Task: estimate the SevenNet-0 (machine-learned potential) result for RuRh<sub>2</sub>Ni<sub>3</sub>Al<sub>6</sub> [Pmm2].
Answer: volume 12.9 Å³ per atom

Task: estimate the r2SCAN result for Co2Al5 [P63/mmc] (+3% biaxial strain in the (0001) plane, other dimensions held).
Answer: calculated band gap 0.00 eV

Task: estimate the PBEsol result for Hf<sub>2</sub>GeSiO<sub>8</sub> [I-4] (+0.8% equibiaxial strain in (001)) (remark: doubtful).
Answer: energy relative to the unstrained cell 1.872 meV/atom

Task: estimate the GFN1-xTB (tight binding) result for WMo3S8 [Pmm2] (+3% biaxial strain in the (010) plane) (remark: doubtful: it relaxed to a cell whose proportions differ from the given one's by over 8%).
Answer: volume 18.5 Å³ per atom

Task: estimate the PBE result for Zn2SSe [P-4m2].
Answer: energy of formation -0.76 eV per atom

Q: What does r2SCAN give for CrFePtNi [Pmm2]?
A: The longest distance from Fe to its first shell of neighbours is 2.824 Å.

Q: What does PBE+D3(BJ) give for AsVSe4 [P-6m2]?
A: The energy of formation is -0.25 eV per atom.

Q: What does optB88-vdW give for Sc<sub>2</sub>AsPO<sub>8</sub> [I-4m2] (remark: doubtful)?
A: The mean electron mass is 0.92 electron masses.

Task: estimate the PBEsol result for Ca<sub>2</sub>Hf<sub>2</sub>SiCl<sub>5</sub> [Immm] (constrained to the Sr<sub>2</sub>Hf<sub>2</sub>SiCl<sub>5</sub> lattice).
Answer: mean distance to the nearest neighbour 2.644 Å and mean distance from the Ca site to its 7 nearest neighbours 2.906 Å

Q: What does rigid-ion Morse (force field) give for Sn<sub>3</sub>SiO<sub>8</sub> [R-3] (+1.5% equibiaxial strain in (10-10))?
A: The volume is 10.5 Å³ per atom.

Q: What does r2SCAN give for Ca<sub>2</sub>Sb [I4/mmm]?
A: The elastic constant C44 is 27.80 GPa, the Poisson's ratio (Hill average) is 0.191, the longitudinal speed of sound in a polycrystal is 4.660 km/s, the transverse speed of sound in a polycrystal is 2.881 km/s and the elastic Debye temperature is 299.2 K.

In the lab, unstrained GaAs (F-43m) shows a volume of 22.59 Å³/atom (diffraction).
Task: estimate the LDA result for wurtzite gallium arsenide [P6<sub>3</sub>mc] (uniaxial strain ε = -2.4% along [1-100]).
Answer: volume 21.8 Å³ per atom